Relaxed structures from a DFT study of H on O's site in ZrO2 (P21/c); threefold O site

They can include metastable forms, forms that only their symmetry keeps from distorting, and reference structures, such as a clean host or a free molecule. Many lattices were held, and may come from another functional.

A supercell with the defect (1 H, 47 O and 24 Zr atoms, charge +1), relaxed in HSE06:
72
Lattice="6.0068 -5.2037 -5.2576 6.0068 5.2037 -5.2576 9.4308 0 5.2269" pbc="T T T"
Zr 12.898 0.179 -9.037
O 11.478 1.347 -7.961
O 11.838 -1.316 -7.77
O 8.559 0.907 -7.092
H 13.723 0.885 -7.131
Zr 15.478 -0.258 -6.786
Zr 10.246 -0.233 -6.773
Zr 7.344 2.385 -6.366
Zr 7.328 -2.818 -6.348
O 14.176 -1.635 -6.053
O 9.05 -1.722 -6.049
O 9.045 3.516 -6.026
O 16.074 1.248 -5.405
O 10.9 1.273 -5.374
O 16.548 -1.277 -5.164
O 6.237 -1.269 -5.133
O 11.378 -1.269 -5.149
O 6.239 3.937 -5.148
O 13.287 1.627 -4.579
O 8.09 1.734 -4.453
O 8.08 -3.492 -4.415
Zr 9.806 -2.388 -4.155
Zr 14.967 -2.381 -4.173
Zr 9.794 2.815 -4.156
Zr 14.965 2.794 -4.194
Zr 6.907 0.223 -3.732
Zr 12.056 0.203 -3.747
Zr 17.22 0.215 -3.749
O 8.629 -0.869 -3.447
O 13.76 -0.921 -3.42
O 18.933 -0.891 -3.439
O 8.615 4.349 -3.379
O 10.473 -3.879 -2.753
O 10.493 1.328 -2.76
O 15.648 1.329 -2.783
O 5.339 1.352 -2.746
O 5.79 -1.31 -2.514
O 10.954 -1.344 -2.525
O 16.11 -1.339 -2.533
O 10.955 3.856 -2.526
O 12.819 -4.307 -1.878
O 12.846 0.911 -1.889
O 2.511 0.896 -1.828
O 7.675 0.896 -1.836
Zr 9.383 -0.219 -1.551
Zr 14.539 -0.221 -1.556
Zr 4.219 -0.197 -1.537
Zr 6.422 -2.753 -1.078
Zr 11.633 -2.815 -1.119
Zr 6.482 2.391 -1.109
Zr 11.642 2.358 -1.117
O 8.201 -1.777 -0.87
O 13.333 -1.695 -0.796
O 13.334 3.498 -0.814
O 15.213 1.266 -0.154
O 15.19 -3.949 -0.147
O 4.914 1.262 -0.12
O 10.059 1.261 -0.141
O 5.391 -1.286 0.101
O 10.503 -1.278 0.097
O 12.407 -3.505 0.767
O 7.256 1.707 0.764
O 12.399 1.688 0.763
Zr 14.105 -2.376 1.074
Zr 14.096 2.812 1.068
Zr 6.06 0.233 1.504
Zr 11.18 0.209 1.505
O 7.746 -0.926 1.789
O 12.89 -0.905 1.818
O 9.617 1.335 2.485
O 10.083 -1.341 2.717
Zr 8.517 -0.225 3.688
